{"compound": "Pt2Cu", "system": "slab cut parallel to the (001) plane, thickness ≈ 11 Å", "method": "r2SCAN+SOC", "near-Fermi-level density of states (DOS, window half-width ≈ 0.2 eV) [states/eV per atom]": 1.241}
{"compound": "orthorhombic Fe4PtNi (110) surface", "space_group": "#47", "system": "thickness t = 4.2 Å", "method": "r2SCAN", "remark": "doubtful", "total magnetic moment per atom [μB per atom]": 2.27}
{"compound": "Ti4PdPt3", "space_group": "Fmm2", "method": "EAM (force field)", "B0 [GPa]": 158}
{"compound": "rhombohedral SrPtAl2 (11-20) surface", "space_group": "#166", "system": "thickness t = 4.3 Å", "method": "MGGAC", "electron work function [eV]": 2.52}
{"compound": "tetragonal Ni3GeS4", "space_group": "#121", "system": "antimony substitutional on nickel (SbNi) (site 1 of 2), 1 of 12 replaced", "method": "r2SCAN", "remark": "doubtful: it includes the strain energy of another functional's geometry", "substitution energy [eV]": 2.31}
{"compound": "tetragonal BaCaMo2O8", "space_group": "#82", "method": "B3LYP", "theoretical band gap [eV]": 5.62}
{"compound": "orthorhombic CoNi", "space_group": "#62", "method": "PBEsol", "total magnetic moment per atom [μB per atom]": 1.18, "observed": "CoNi (alloy, Fm-3m): saturation moment per atom 1.235 μB (magnetic induction)"}
{"compound": "RhPt2Ga2", "space_group": "P-3m1", "system": "(0001) surface, 10.4 Å film", "method": "HSE12", "remark": "doubtful", "electron work function [eV]": 4.91}